Simulation summary

When Co2Pt4AuCu (space group P4mm) (-1.5% biaxial strain in the (110) plane) is calculated with EAM (force field), the total energy per atom referenced to zero strain is 3.769 meV atom⁻¹ and the average in-plane stress (tensile positive) is -3.010 GPa. We ran PBEsol on YNi2Ga (space group P6_3/mmc) (-3% biaxial strain in the (0001) plane) and found that its density of electronic states g(E) within roughly 0.2 eV on either side of the Fermi level is 0.578 states/eV per atom, its total energy per atom referenced to zero strain is 25.71 meV atom⁻¹ and its average in-plane stress (tensile positive) is -8.483 GPa. We ran LDA on V3Pd2Pt (space group P4/mmm) (+0.8% uniaxial strain along [110]) and found that its density of electronic states g(E) within roughly 0.2 eV on either side of the Fermi level is 0.889 states/eV per atom. We ran rev-vdW-DF2 on MoReSe4 (space group P-6m2) and found that its net spin moment is 0.06 μB per atom. When RbTlZn2Sb2 (space group P-3m1) is calculated with PET-OMat-S (machine-learned potential), the single-crystal elastic constant C44 is 11.08 GPa, the ν_VRH is 0.222, the polycrystalline P-wave velocity is 2.800 km/s, the transverse elastic wave velocity in the polycrystal is 1.673 km/s and the θ_D from the mean sound velocity is 172.2 K. We ran LDA on CoPtNi (space group P3m1) and found that its density of electronic states g(E) within roughly 0.2 eV on either side of the Fermi level is 1.186 states/eV per atom, its average band velocity magnitude at E_F is 3.244 10⁵ m/s, its electron spin polarization in an energy window around E_F is -69.30 % and its maximum local spin moment is 1.774 μB. We ran r2SCAN on Pb2Sn2SeS3 (space group Cmmm) (+0.5% uniaxial strain along [001]) and found that its total energy per atom referenced to zero strain is 0.124 meV atom⁻¹ and its stress along the uniaxial loading direction (positive for tension) is 0.306 GPa. When MgAuAs (space group P6_3/mmc) is calculated with PBEsol, the calculated energy gap is 0.00 eV. When Ga2AlPAs2 (space group Imm2) (-2% biaxial strain in the (010) plane) is calculated with PBEsol, the lattice parameter along the a axis is 3.882 angstrom, the unit-cell edge length b is 4.012 angstrom, the lattice parameter c is 16.41 angstrom, the density ρ is 4.514 g/cm³, the mean nearest-neighbour distance is 2.385 angstrom and the shortest P nearest-neighbour distance is 2.353 angstrom. We ran optPBE-vdW on FeBi2PbO6 (space group R3) (R3 order with 42% unlike pairs) and found that its density of electronic states g(E) within roughly 0.4 eV on either side of the Fermi level is 0.274 states/eV per atom, its electron spin polarization in an energy window around E_F is 13.32 % and its maximum local spin moment is 3.417 μB. We ran SG4 on Mg3Cd2ZnSe6 (space group P3m1) and found that its single-crystal elastic constant C13 is 37.68 GPa, its single-crystal elastic constant C33 is 79.53 GPa, its single-crystal elastic constant C44 is 12.90 GPa, its ν_VRH is 0.368, its polycrystalline P-wave velocity is 3.992 km/s and its transverse elastic wave velocity in the polycrystal is 1.822 km/s. We ran r2SCAN on Rb2PbHfSe4 (space group P1) and found that its ΔH_f is -1.33 eV/atom. We ran r2SCAN+D3(BJ) on 4H-SnS2 and found that its median of the optical transition energies is 5.868 eV. We ran r2SCAN on Zn2N (space group P42/mnm) and found that its density ρ is 6.348 g/cm³, its mean nearest-neighbour distance is 2.047 angstrom, its lattice parameter along the a axis is 4.906 angstrom, its lattice parameter c is 3.147 angstrom and its Zn-site bond length averaged over the 3 nearest neighbours is 2.096 angstrom. When Sc4AsSe3 (space group Cmmm) is calculated with SevenNet-l3i5 (machine-learned potential), the volume is 20.6 Å³/atom. We ran AK13 on ZnGeO3 ilmenite (+2.25% shear strain between [0001] and [1-100]) and found that its calculated E_g (direct) is 3.650 eV. When Zn3Al2S5Se (space group R3) is calculated with PBEsol, the calculated E_g (direct) is 2.355 eV. When Al3SbAs2 (space group P-3m1) (P-3m1 order with 17% unlike pairs) is calculated with LDA (remark: doubtful: it includes the strain energy of another functional's geometry), the relative energy vs. the P-3m1 ordering with 33% heteroatomic pairs is 6.743 meV atom⁻¹. When Ba5As2OTe (space group P4/mmm) (on the lattice of Ba5Sb2OTe) is calculated with HSE06, the single-crystal elastic constant C33 is 44.47 GPa, the single-crystal elastic constant C44 is 17.32 GPa, the ν_VRH is 0.218, the polycrystalline P-wave velocity is 3.329 km/s, the transverse elastic wave velocity in the polycrystal is 1.999 km/s and the θ_D from the mean sound velocity is 195.0 K. When UNi2Ge2 (space group I4/mmm) is calculated with PET-OMat-S (machine-learned potential) (remark: not the ground state), the volume is 16.0 Å³/atom. Experiment gives UNi2Ge2 (I4/mmm) a volume of 15.96 Å³/atom (diffraction). We ran r2SCAN on chalcopyrite MgSiAs2 and found that its calculated E_g (direct) is 1.522 eV. Measurements on MgSiAs2 (I-42d) find a band gap of 1.83 eV. When HfPtO4 (space group I4_1md) is calculated with r2SCAN, the volume is 11.8 Å³/atom. We ran HSE06 on P3Cl14Br (space group I4/m) (-3% uniaxial strain along [110], other dimensions held) (remark: doubtful) and found that its harmonic mean of the directional hole effective masses is 5.143 m_e. We ran SevenNet-0 (machine-learned potential) on Ga4NAs3 (space group Cm) (at 10 GPa) and found that its volume is 17.8 Å³/atom.